Calculated properties

pyrochlore silver tantalate, +1.2% biaxial strain parallel to (110) | PBE | strain energy 2.984 meV/atom | average of the two in-plane principal stresses (tension taken as positive) 2.718 GPa
tetragonal Li<sub>2</sub>BaTa<sub>2</sub>O<sub>7</sub> (I4/mmm, #139), -0.75% uniaxial strain parallel to [110] | PBE0@PBE | theoretical band gap 4.69 eV
monoclinic MnPtGeSi (P2<sub>1</sub>, #4) | PBE | volumetric mass density 10.14 g cm⁻³ | lattice constant a 4.712 Å | length of lattice vector b 4.678 Å | unit-cell parameter c 5.214 Å | interaxial angle β in the conventional cell 91.62 ° | average distance from the Mn site to its 4 nearest neighbors 2.409 Å
bronze-phase titanium dioxide, -1.5% biaxial strain parallel to (001) | PBEsol (remark: doubtful) | hole effective mass (harmonic mean over directions) 3.735 m0 [lab value: unstrained TiO2 (anatase, I41/amd): hole mass = 0.8 m_e (298 K)]
cubic CdNi<sub>2</sub>O<sub>4</sub> (Fd-3m, #227), -0.75% biaxial strain parallel to (110) | SevenNet-0 (machine-learned potential) | strain energy -2.111 meV/atom | average of the two in-plane principal stresses (tension taken as positive) -0.318 GPa
monoclinic CoNiAu<sub>2</sub>Sn<sub>4</sub> (C2/m, #12), -1.5% biaxial strain parallel to (001) | r2SCAN | distance from cobalt to the furthest atom in its first coordination sphere 2.648 Å | out-of-plane strain ε<sub>⊥</sub> for the (001) orientation 1.819 %
orthorhombic SnCdSeTe (Pmm2, #25) | GLLB-SC | hole effective mass (harmonic mean over directions) 0.501 m0
TaNb2V2N5 (R3m) | PBE | average DOS within approximately ±0.2 eV of the Fermi level 0.643 states/eV per atom
tetragonal tantalum nitride (TaN) (I4<sub>1</sub>md, #109) | LDA | theoretical band gap 0.54 eV [lab value: TaN (ε, hexagonal, P-62m): band gap = 0 eV (a metal, no gap)]
tetragonal RbKCl<sub>2</sub> (P4/mmm, #123) | MACE-MPA-0 (machine-learned potential) | mean atomic volume 35.1 Å^3/atom
tetragonal PbZnSSe (P4/mmm, #123), under 4 GPa | PBEsol | mean atomic volume 21.1 Å^3/atom
rhombohedral Li<sub>3</sub>Zr<sub>2</sub>Ir<sub>3</sub>B (R3m, #160) | WC | average DOS within approximately ±0.2 eV of the Fermi level 0.581 states/eV per atom
orthorhombic iron diantimonide (FeSb<sub>2</sub>) (Pnnm, #58) | PBEsol | E<sub>f</sub> -0.11 eV/atom [lab value: formation enthalpy = -15.1 kJ/mol (298 K)]
breithauptite (NiSb) (P63/mmc) | MACE-MPA-0 (machine-learned potential) | E<sub>f</sub> -0.28 eV/atom [lab value: formation enthalpy = -70.6 kJ/mol (give or take 0.019, at 298 K, by direct synthesis calorimetry)]
trigonal Ga<sub>2</sub>AlN<sub>3</sub> (P3m1, #156), -2% uniaxial strain parallel to [11-20] | PET-OMat-S (machine-learned potential) | strain energy 4.273 meV/atom | uniaxial normal stress (compression negative) -6.138 GPa
cubic Fe<sub>7</sub>Co (Im-3m, #229) | r2SCAN | magnetic moment 2.52 μ_B/atom
B1 calcium selenide | SCAN | mean atomic volume 26.0 Å^3/atom
tetragonal Sr<sub>2</sub>HfSnO<sub>6</sub> (I4/m, #87), -1% uniaxial strain parallel to [110] | LDA | min. optical phonon freq. at Γ (imag. as negative) -72.41 cm⁻¹
monoclinic Li<sub>2</sub>FeAlO<sub>4</sub> (Pc, #7) | PBE+U | E<sub>f</sub> -2.51 eV/atom
orthorhombic MnCoPdNi (Pmm2, #25), +0.75% biaxial strain parallel to (100) | MACE-MPA-0 (machine-learned potential) | mean atomic volume 13.0 Å^3/atom
hexagonal CrNiAg<sub>4</sub> (P6<sub>2</sub>22, #180) | PBE | largest atomic spin magnetic moment 3.480 Bohr magnetons
MgCdTe2 (R3m), +1.5% biaxial strain in the (0001) plane | PET-OMat-S (machine-learned potential) | strain energy 3.212 meV/atom | average of the two in-plane principal stresses (tension taken as positive) 0.952 GPa
tetragonal AgCuAl<sub>4</sub> (I422, #97) | PW91 | average DOS within approximately ±0.2 eV of the Fermi level 0.348 states/eV per atom
hexagonal Ga<sub>2</sub>TeSe (P6<sub>3</sub>mc, #186) | LDA (remark: doubtful) | average electron effective mass 0.08 m0